TiCrSn4 (P6222) was studied in DFT (r2SCAN), where its density equals 7.27 g/cm³, its cohesive energy equals 3.54 eV/atom and its states at Fermi level equals 0.585 per eV per atom.

Within r²SCAN+rVV10, NbCrP3 (Cmc21) is found to have a largest atomic moment of 1.95 μB, a magnetisation of 0.00 T, a size of the spin polarisation at Fermi level of 0.00 % and a lead of parallel spins over the best other order of -65 meV per magnetic atom.

TaCo2As3 (P-6m2) (no spin) was studied in r²SCAN+rVV10, where its density equals 9.89 g/cm³, its cohesive energy equals 4.92 eV/atom and its states at Fermi level equals 0.638 per eV per atom.

As measured, SiO2 (P3121) has a formation enthalpy of -910.9 kJ/mol (298 K, Kubaschewski thermochemical tables). Within DFT (r2SCAN), SiO₂ (I4̄2d, #122) is found to have an energy of formation of -2.9 eV/atom.

Within DFT (r2SCAN), Ti₃RuGa₂Ge₃ (P2₁/c, #14) is found to have a volume of 16 Å³/atom.

Within DFT (r2SCAN), ZrGaSi₂ (P1̄, #2) is found to have a density of 5.23 g/cm³, an energy above competing phases of 48 meV/atom, a cohesive energy of 4.92 eV/atom and a states at Fermi level of 0.25 per eV per atom.

MgAuInS₂ (C2/m, #12) was studied in r²SCAN+rVV10, where its energy of formation equals -0.9 eV/atom.

Sr2ZnSeO6 (R-3m) was studied in DFT (r2SCAN), where its calculated least direct gap equals 2.24 eV.

In₂GeS₅ (Imm2, #44) was studied in r²SCAN+rVV10, where its energy of formation equals -0.6 eV/atom.

Within DFT (r2SCAN), Cr₂Ge₃O₉ (C2/c, #15) is found to have an energy of formation of -2.0 eV/atom.

MoMnSb2 (P3m1) was studied in r²SCAN+rVV10, where its density equals 7.20 g/cm³, its energy above competing phases equals 62 meV/atom, its cohesive energy equals 3.83 eV/atom and its states at Fermi level equals 0.35 per eV per atom.

Within DFT (r2SCAN), U₃N₅ (P2₁/c, #14) is found to have a volume of 14 Å³/atom.

MgRu2Te5 (Pnnm) was studied in r²SCAN+rVV10, where its density equals 7.64 g/cm³, its energy above competing phases equals 161 meV/atom, its cohesive energy equals 3.87 eV/atom and its states at Fermi level equals 0.24 per eV per atom.

Tl₅PbSi₃ (P2₁/m, #11) was studied in DFT (r2SCAN), where its net moment equals 0.0 μB/atom.

Within r²SCAN+rVV10, AuGaTiS₄ (P6₃mc, #186) is found to have a density of 5.24 g/cm³, an energy above competing phases of 136 meV/atom, a cohesive energy of 4.26 eV/atom and a states at Fermi level of 0.42 per eV per atom.

fluorite-type AuGa₂ was studied in DFT (r2SCAN), where its net moment equals 0.0 μB/atom.

Co₂FeAl (Fm3̄m, #225) (double counting: fixed, bands: r2scan, kelvin: 600) was studied in r²SCAN+DMFT at 600 K with a fixed double counting, where its magnetic ions' share of the states at the poorer edge of the gap by DMFT, taken as 0 if there is no gap or a wide band sets it equals 0.00 % and its mean lasting moment of the Fe atoms by DMFT equals 2.54 μB.

Within DFT (r2SCAN), Zr3Pt4Sb4 (I-42m) is found to have a volume of 23 Å³/atom.

Within rev-vdW-DF2, Ge2SeS (R3m) is found to have a density of 4.88 g/cm³ and an energy above competing phases of 22 meV/atom.

Within r²SCAN+U, In₂TiF₆ (P3̄m1, #164) is found to have a volume of 16 Å³/atom.

YFe₂OsB₂ (R3̄m, #166) was studied in DFT (r2SCAN), where its largest atomic moment equals 2.20 μB, its magnetisation equals 0.00 T, its size of the spin polarisation at Fermi level equals 0.00 % and its lead of parallel spins over the best other order equals -34 meV per magnetic atom.

Within RPBE against the same mixture relaxed again, Zr₂AgB₃ (R3̄m, #166) (compare: mixture) is found to have an energy in RPBE above the mixture of its competing phases of 31 meV per atom.

Within DFT (r2SCAN), Pt₄CuIn₄ (P6̄m2, #187) is found to have a volume of 19 Å³/atom.

Within r²SCAN+rVV10, SnGeTe2 (R-3m) is found to have an energy of formation of -0.1 eV/atom.

Within DFT (r2SCAN), Sc₂GaB₂ (Cmmm, #65) is found to have a net moment of 0.0 μB/atom.

Within DFT (r2SCAN), Zr₅O₃ (P6̄2m, #189) is found to have a density of 6.63 g/cm³, an energy above competing phases of 91 meV/atom and a cohesive energy of 6.75 eV/atom.

Nb₆BiSb (Fmmm, #69) was studied in DFT (r2SCAN), where its volume equals 20 Å³/atom.

CoZrRuO₆ (P312, #149) was studied in r²SCAN+U, where its largest atomic moment equals 1.52 μB, its magnetisation equals 0.00 T and its lead of parallel spins over the best other order equals -41 meV per magnetic atom.

Within r²SCAN+U, Sr2NiIrO6 (P21/c) is found to have a density of 7.12 g/cm³ and an energy above competing phases of -39 meV/atom.

Li₂B₃ON₃ (Pmm2, #25) was studied in DFT (r2SCAN), where its volume equals 6 Å³/atom.

Within r²SCAN+rVV10, CdAl3Sb5 (P3m1) is found to have a density of 4.90 g/cm³, an energy above competing phases of 59 meV/atom, a cohesive energy of 3.07 eV/atom and a states at Fermi level of 0.11 per eV per atom.

Within DFT (r2SCAN), KBaNbMoO6 (Fddd) is found to have a largest atomic moment of 0.76 μB, a magnetisation of 0.00 T, a size of the spin polarisation at Fermi level of 0.00 % and a lead of parallel spins over the best other order of -44.2 meV per magnetic atom.